Computed values

Formula	Symmetry	Case	Theory	Remark	Result	measured
Y2Sc2AlN5	R3m, rhombohedral	uniaxially strained by +2% along [1-100]	HSE06 hybrid DFT	-	mean ε_trans -0.478 %	-
Y3PtAl3Sn2	P-62m, hexagonal	same cell size and shape as Y3CoAl3Sn2	HSE12s	-	computed band-gap energy 0.00 eV	-
Zn4SSeTe2	R3m, rhombohedral	-	DFT (PBEsol)	-	m_h* (harmonic average over directions) 0.201 m₀	-
MoPt2-type VPt2	-	-1.5% (010) biaxial strain	r2SCAN meta-GGA	-	average volume per atom 14.2 Å³ per atom	unstrained VPt2 (Immm): volume = 14.39 Å³/atom (diffraction)
Ag2InGaO4	P-3m1, trigonal	-	MACE-MPA-0+D3(BJ) (machine-learned potential)	-	modulus of rigidity (Hill average) 38.83 GPa; VRH Young's modulus 105.1 GPa; elastic modulus C11 167.1 GPa; elastic modulus C12 69.58 GPa; elastic modulus C13 75.96 GPa; elastic modulus C33 361.9 GPa	-
Bi2OS2	P4/nmm, tetragonal	+1.5% (110) biaxial strain	MACE-MPA-0+D3(BJ) (machine-learned potential)	without LO-TO splitting	ω_max(Γ) 506 1/cm	-
Ba2LaFeO6	Fm-3m, cubic	-	r2SCAN meta-GGA	not the ground state; without LO-TO splitting	ω_max(Γ) 711 1/cm	-
α-quartz SiO2	-	under +4.5% shear between [1-100] and [0001]	non-SCC DFTB (tight binding)	-	lowest q = 0 optical phonon frequency ν_opt (minus sign if imaginary) 96.36 1/cm	-
Ag3AuS2	R-3m, rhombohedral	-	HSEsol	-	computed minimum direct band gap 2.639 eV	-
α-WB	-	-	rSCAN	doubtful: it includes the strain energy of another functional's geometry	formation enthalpy -0.37 eV per atom	formation enthalpy = -63 kJ/mol (α, tetragonal Bg α-MoB-type, 298 K)
BaPdNiSi	R3m, rhombohedral	-	LDA (VWN)	-	density of electronic states g(E) within roughly 0.2 eV on either side of the Fermi level 0.664 states/eV per atom; avg. Fermi velocity v_F 4.947 10⁵ m/s	-
V9TiRe2	Cmmm, orthorhombic	-	optB88-vdW	doubtful: it includes the strain energy of another functional's geometry	mixing enthalpy with respect to P4/mmm V3Re and P4/mmm V3Ti -6.068 meV atom⁻¹	-